Within HSE06 hybrid DFT, F6 Na1 Te1 in P312 is found to have a calculated direct band gap of 1.81 eV and a calculated band gap including spin-orbit coupling of 1.54 eV.
Within GW (G0W0 from r2SCAN), Ag1 Cu1 Ga1 In1 Te4 in I-4 is found to have a calculated direct band gap of 1.14 eV, a calculated band gap including spin-orbit coupling of 0.97 eV and a calculated lowest direct energy gap with spin–orbit effects of 0.97 eV.
Bi1 F6 K1 Rb1 in P-31c was studied in r2SCAN meta-GGA, where its calculated direct band gap equals 0.73 eV and its calculated band gap including spin-orbit coupling equals 0.63 eV.
Within r2SCAN+U, La3 O10 Sr2 Ti2 in Pm is found to have a calculated direct band gap of 0.87 eV.
Within HSE06 hybrid DFT, Mn1 O6 Rh1 Sb1 in C2/c is found to have a calculated direct band gap of 0.92 eV.
Within G0W0 from HSE06, chalcopyrite copper indium ditelluride (using the r2SCAN-rVV10 relaxed structure) is found to have a calculated direct band gap of 1.23 eV. In experiments on it, the band gap is 0.94 eV (chalcopyrite, single crystal, 1.1e+17 carriers per cm³, 300 K, p-type, as-grown with slight In excess, optical absorption).
Within HSE06 hybrid DFT, Na3 Pu2 Sb1 Se6 in C2/m is found to have a calculated direct band gap of 2.43 eV.
sulvanite-type copper niobium selenide (single point on the r2SCAN geometry) was studied in G0W0 from HSE06, where its calculated direct band gap equals 3.01 eV. In experiments on it, the smallest direct gap is 2.45 eV (powder, optical absorption).
Ag2 Ge1 S2 Se1 in Cmc2_1 was studied in GW (G0W0 from r2SCAN), where its calculated direct band gap equals 1.65 eV, its calculated band gap including spin-orbit coupling equals 1.64 eV and its calculated lowest direct energy gap with spin–orbit effects equals 1.64 eV.
Within GW (G0W0 from r2SCAN), orthorhombic silver(I) sulfate is found to have a calculated direct band gap of 4.31 eV, a calculated band gap including spin-orbit coupling of 4.04 eV and a calculated lowest direct energy gap with spin–orbit effects of 4.28 eV. Measurements on it find a band gap of 3.86 eV (orthorhombic, powder, 300 K, UV-vis-NIR diffuse reflectance).
Within G0W0 from HSE06, pyrite-type platinum diarsenide (single point on the r2SCAN geometry) is found to have a calculated direct band gap of 1.33 eV.
Within revTPSS, rhombohedral antimony(III) iodide in R-3 (remark: it relaxed far from the starting structure) is found to have a calculated direct band gap of 2.43 eV. Measurements on SbI3 (R-3) find a band gap of 2.3 eV.